Compound	Symmetry	Case	experiment	Functional	Remark	Result
Ge2HfZrO6	R3m, no. 160	-	-	AM05	doubtful	electron band mass 0.79 m0
In3GaN3As	P3m1, no. 156	-	-	GFN1-xTB (tight binding)	-	lowest zone-center optical phonon frequency (negative if imaginary) 23.07 1/cm
WSn3S3Se5	P3m1, no. 156	-	-	rev-vdW-DF2	-	V/N 23.6 Å^3/atom
GeBiGaTe4	R3m, no. 160	(0001) biaxial strain, ε = +1%	-	LDA	doubtful	density of states N(E) averaged over approximately EF ± 0.2 eV 0.265 states/eV per atom
SnSi7Ge8	Cm	-	-	MACE-MPA-0 (machine-learned potential)	-	formation energy 0.05 eV atom⁻¹
Mg5Se2Te3	I-4m2, no. 119	-	-	LDA	-	formation energy -1.00 eV atom⁻¹
BaGa2As2	P21/c, no. 14	(010) biaxial strain, ε = -1.5%	-	PBEsol	-	longest As–X distance (X = first-shell neighbor) 2.565 angstrom; lattice strain perpendicular to the (010) planes 1.257 %
half-Heusler TiPtSn	-	(001) biaxial strain, ε = -3%	-	r2SCAN	-	energy relative to the unstrained structure 24.91 meV/atom; direction-averaged in-plane stress σip (positive for tension) -6.561 GPa
Ti3CN2	Immm, no. 71	(001) biaxial strain, ε = -1.6%	-	PET-OMAD-S (machine-learned potential)	-	energy relative to the unstrained structure 8.966 meV/atom; direction-averaged in-plane stress σip (positive for tension) -9.735 GPa
Mn2STe	P3m1, no. 156	-	-	PET-OMat-S (machine-learned potential)	not the ground state	lowest zone-center optical phonon frequency (negative if imaginary) 41.12 1/cm
K2CaC2O6	R-3m, no. 166	(10-10) biaxial strain, ε = -1%	unstrained K2CaC2O6 (R-3m): a = 5.38, c = 18.12 Å (X-ray diffraction); unstrained K2CaC2O6 (buetschliite, R-3m): density 2.61 g/cm³	PBEsol	-	lattice constant a 5.388 angstrom; unit-cell parameter c 17.82 angstrom; ρ_calc 2.672 g/cm^3; mean nearest-neighbour distance 1.658 angstrom; shortest K–neighbor distance in the first coordination shell 2.791 angstrom; longest K–X distance (X = first-shell neighbor) 2.968 angstrom
GaAl2P3	C222, no. 21	-3% (010) biaxial strain, out-of-plane dimension fixed	-	PBEsol	doubtful	electron band mass 0.33 m0